We ran DFT-r2SCAN on Cu2GdKAs2 [P-3m1, no. 164] and found that its shear modulus is 35.7 GPa and its Young's modulus is 88 GPa. We ran DFT-r2SCAN on V2Ti4Mg3N9 [I4_1/a, no. 88] and found that its shear modulus is 184 GPa and its Young's modulus is 436 GPa. When Be3V2Ge [P6_3/mmc, no. 194] is calculated with DFT-r2SCAN, the shear modulus is 152 GPa and the Young's modulus is 354 GPa. When PbIrLi [Pnma, no. 62] is calculated with DFT-r2SCAN, the shear modulus is 27 GPa and the Young's modulus is 70 GPa. When PdNiAs [P-62m, no. 189] is calculated with r2SCAN+rVV10, the shear modulus is 29 GPa and the Young's modulus is 82.4 GPa. We ran DFT-r2SCAN on LuPO4 (lutetium phosphate) [P4/nbm, no. 125] and found that its shear modulus is 94 GPa and its Young's modulus is 240 GPa. As measured, LuPO4 (I41/amd) has a shear modulus of 73.3 GPa (Hill average of elastic constants measured by Brillouin scattering) and a Young's modulus of 192.1 GPa (Hill average of elastic constants measured by Brillouin scattering). We ran r2SCAN+rVV10 on Cs2Hg3Te4 [Ibam] and found that its shear modulus is 9 GPa and its Young's modulus is 23 GPa. We ran DFT-r2SCAN on Eu4Sb2O [I4/mmm, no. 139] and found that its shear modulus is 31.4 GPa and its Young's modulus is 78 GPa. When Al3OsReSi [P4/mmm, no. 123] is calculated with DFT-r2SCAN, the shear modulus is 167.6 GPa and the Young's modulus is 399 GPa. When KGaF4 [Cmc21] is calculated with DFT-r2SCAN, the shear modulus is 20 GPa and the Young's modulus is 53 GPa. When BiLaSb4 [P2_1/m, no. 11] is calculated with DFT-r2SCAN, the shear modulus is 21 GPa and the Young's modulus is 54 GPa. When CuNiMg3Sb3 [P3m1, no. 156] is calculated with DFT-r2SCAN, the shear modulus is 33.1 GPa and the Young's modulus is 85.4 GPa. We ran DFT-PBE on HfRh2Si [P6_3/mmc, no. 194] and found that its shear modulus is 56.9 GPa and its Young's modulus is 155 GPa. When BaSr2F6 [P-3m1] is calculated with DFT-r2SCAN, the shear modulus is 30 GPa and the Young's modulus is 80 GPa. We ran DFT-r2SCAN on CrMoP2 [P6_3/mmc, no. 194] and found that its shear modulus is 106 GPa and its Young's modulus is 253 GPa. We ran DFT-r2SCAN on ilmenite-type magnesium metastannate [R-3, no. 148] and found that its shear modulus is 85 GPa and its Young's modulus is 216 GPa. When BeSrO2 [I-42d, no. 122] is calculated with DFT-PBE, the shear modulus is 49.5 GPa and the Young's modulus is 130 GPa. We ran DFT-r2SCAN on VFeS2 [P-3m1, no. 164] and found that its shear modulus is 50 GPa and its Young's modulus is 128 GPa. We ran DFT-r2SCAN on TcSb [P6_3/mmc, no. 194] and found that its shear modulus is 65 GPa and its Young's modulus is 172 GPa. When PbTl2O2 [Cmcm, no. 63] is calculated with r2SCAN+rVV10, the shear modulus is 12.7 GPa and the Young's modulus is 32.9 GPa. We ran DFT-r2SCAN on InLu3C [Pm-3m, no. 221] and found that its shear modulus is 81.5 GPa and its Young's modulus is 190 GPa. When BaB2Se6 [Cmce, no. 64] is calculated with DFT-r2SCAN, the shear modulus is 12 GPa and the Young's modulus is 31 GPa. When cubic perovskite BaRuO3 [Pm-3m] (no spin) is calculated with DFT-r2SCAN, the shear modulus is 35.2 GPa and the Young's modulus is 99.4 GPa. When PtRb2O2 [Immm, no. 71] (NSP calculation) is calculated with DFT-r2SCAN, the shear modulus is 27 GPa and the Young's modulus is 70 GPa. We ran DFT-r2SCAN on ZrEuP2 [R-3m, no. 166] and found that its shear modulus is 62.8 GPa and its Young's modulus is 152 GPa. We ran DFT-r2SCAN on InAu5Pr3 [P6_3/mcm, no. 193] and found that its shear modulus is 13.5 GPa and its Young's modulus is 38.3 GPa. We ran DFT-r2SCAN on B2 CoHf (NSP calculation) and found that its shear modulus is 50.5 GPa and its Young's modulus is 138 GPa. We ran DFT-r2SCAN on Ta5Li3Na2S10 [R3m, no. 160] and found that its shear modulus is 61.9 GPa and its Young's modulus is 151 GPa. When Pb3Zr4LuSe [P-31m, no. 162] is calculated with DFT-r2SCAN, the shear modulus is 58 GPa and the Young's modulus is 146 GPa. When Tl5ScO4 [C2/m] is calculated with r2SCAN+rVV10, the shear modulus is 13 GPa and the Young's modulus is 33 GPa. We ran r2SCAN+rVV10 on Cr2NaO4 [P2_1/m, no. 11] and found that its shear modulus is 46 GPa and its Young's modulus is 119 GPa. When RuEu2N2H2 [I4/mmm, no. 139] is calculated with DFT-r2SCAN, the shear modulus is 81 GPa and the Young's modulus is 201 GPa.